{"compound": "MgZnSe2", "space_group": "P-4m2", "system": "2 + 2 superlattice", "method": "r²SCAN", "density [g/cm³]": 4.213, "mean nearest-neighbour (NN) spacing [Å]": 2.502, "unit cell dimension a [Å]": 4.093, "unit-cell parameter c [Å]": 11.65, "average distance d_avg from Zn to the 4 nearest atoms [Å]": 2.470, "average distance d_avg from Mg to the 4 nearest atoms [Å]": 2.555}
{"compound": "NiO (nickel oxide)", "space_group": "P42/mmc, #131", "method": "r²SCAN", "V/N [A^3/atom]": 10, "experiment": "NiO (Fm-3m): volume = 9.08 Å³/atom (diffraction)"}
{"compound": "1T-titanium diselenide", "system": "+3.6% uniaxial deformation along [11-20], cell otherwise fixed", "method": "r2SCAN+D3(BJ)", "calculated VBM–CBM gap [eV]": 0.0, "experiment": "unstrained TiSe2 (1T, normal state (1x1x1), P-3m1): band gap = 0.08 eV (300 K, ARPES)"}
{"compound": "CaZnIn", "space_group": "I4/mmm, #139", "method": "r²SCAN", "V/N [A^3/atom]": 25}
{"compound": "Ag2SiSTe2", "space_group": "Cmc21, #36", "method": "SCAN+rVV10", "electron band mass [m0]": 0.15}
{"compound": "ceria (CeO2)", "space_group": "Fm-3m", "method": "GGA-PBEsol", "lowest zone-center optical phonon frequency (negative if imaginary) [cm⁻¹]": 279.8, "relative permittivity εr (electronic contribution, averaged over directions)": 7.821, "long-wavelength refractive index n∞ averaged over polarisation directions": 2.797, "birefringence (ne − no)": 0.000, "experiment": "electronic permittivity = 5.31 (fluorite), refractive index = 2.4"}
{"compound": "Ag4Al3", "space_group": "Immm", "system": "+1% biaxial strain in the (001) plane", "method": "GGA-PBEsol", "remark": "without LO-TO splitting", "highest phonon wavenumber at q = 0 (without LO–TO splitting) [cm⁻¹]": 289}
{"compound": "AgSbAs2", "space_group": "I-42d, #122", "method": "GGA-PBEsol", "remark": "without LO-TO splitting", "highest phonon wavenumber at q = 0 (without LO–TO splitting) [cm⁻¹]": 206}
{"compound": "A15 Nb3Rh", "system": "+1% [110] uniaxial strain", "method": "GGA-PBEsol", "V/N [A^3/atom]": 17, "experiment": "unstrained Nb3Rh (Pm-3n): volume = 16.73 Å³/atom (diffraction)"}
{"compound": "TaMo3CN", "space_group": "Cm, #8", "method": "HSEsol+SOC", "calculated VBM–CBM gap [eV]": 0.0}
{"compound": "NaLiZnSiSe4", "space_group": "Pc, #7", "method": "GGA-PBEsol", "Debye temperature from elastic constants [K]": 201.5}
{"compound": "TiSTe", "space_group": "P-6m2", "system": "at 3 GPa", "method": "DFT-LDA", "V/N [A^3/atom]": 20}
{"compound": "Cu3CeBi2", "space_group": "P-3m1, #164", "method": "PET-OMat-S (machine-learned potential)", "V/N [A^3/atom]": 22}
{"compound": "Sr2CuAuO4", "space_group": "P4/mmm, #123", "method": "MACE-MPA-0 (machine-learned potential)", "lowest zone-center optical phonon frequency (negative if imaginary) [cm⁻¹]": 57.67}
{"compound": "Sc2SnN", "space_group": "R-3m, #166", "method": "r²SCAN", "formation enthalpy [eV atom⁻¹]": -1.4}
{"compound": "GeSiO4", "space_group": "Cmmm, #65", "method": "GGA-PBEsol", "remark": "without LO-TO splitting", "highest phonon wavenumber at q = 0 (without LO–TO splitting) [cm⁻¹]": 871}
{"compound": "Sc2As", "space_group": "P-62m, #189", "method": "BEEF-vdW", "V/N [A^3/atom]": 20}
{"compound": "Cu3SbS2Te2", "space_group": "Cmm2", "method": "r2SCAN+SOC", "D(E) averaged from about 0.2 eV below to about 0.2 eV above EF [states/eV per atom]": 0.240}
{"compound": "In6P5N", "space_group": "C222, #21", "method": "GGA-PBEsol", "V/N [A^3/atom]": 23}
{"compound": "BeCd3Se4", "space_group": "I-42m, #121", "method": "r²SCAN", "hole effective mass mh* harmonically averaged over directions [m0]": 0.305}
{"compound": "Ba2OsBiO6", "space_group": "R-3, #148", "system": "-0.75% [1-100] uniaxial strain", "method": "GGA-PBEsol", "remark": "not the ground state; doubtful: the cells may differ in a second way, such as a distortion that only some of them made, so their differences needn't come from the stated change; without LO-TO splitting", "highest phonon wavenumber at q = 0 (without LO–TO splitting) [cm⁻¹]": 716}
{"compound": "Ba2SeTe", "space_group": "P4/mmm", "method": "r2SCAN0", "calculated VBM–CBM gap [eV]": 3.4}
{"compound": "Mo2O2Br7Cl", "space_group": "P1", "method": "SevenNet-0+D3(BJ) (machine-learned potential)", "bulk modulus B [GPa]": 31}
{"compound": "YPdAl5", "space_group": "P4/mmm, #123", "system": "at the lattice parameters of YNiAl5", "method": "r²SCAN", "e-ph resistivity at room temperature (I ∥ ab) [uOhm cm]": 7.616, "c-axis electron-phonon resistivity at room temperature [uOhm cm]": 17.96, "total EPC strength λ": 0.243, "electron mean free path at room temperature [nm]": 18.10}